Simulation summary

Within r2SCAN, In3PSb2 (I4/mmm) (at 2 GPa) is found to have a lattice constant a of 4.143 Å, a c of 17.56 Å, a mass per unit volume of 6.820 g/cm3, a mean nearest-neighbor separation of 2.806 Å, a minimum first-shell distance around In of 2.674 Å and a longest In–X distance (X = first-shell neighbor) of 3.141 Å.
Within PET-OMat-S+D3(BJ) (machine-learned potential), cubic Y₂O₃ is found to have a cell volume per atom of 15 Å³ per atom. As measured, it has a volume of 15.07 Å³/atom (298 K, diffraction).
InGa2AlAs4 (P-4m2) (-2.4% uniaxial strain along [100]) was studied in GFN1-xTB (tight binding), where its lowest Γ-point phonon frequency excluding acoustic modes (imaginary reported as negative) equals 27.48 cm-1.
FeCoPtNi (Pmmm) (uniaxial strain ε = -0.5% along [010]) was studied in PBEsol, where its magnetization M equals 1.4 Bohr magnetons per atom. As measured, unstrained Fe0.25Co0.25Ni0.25Pt0.25 (alloy, Fm-3m) has a saturation moment per atom of 1.464 μB (magnetization isotherm at 50 K).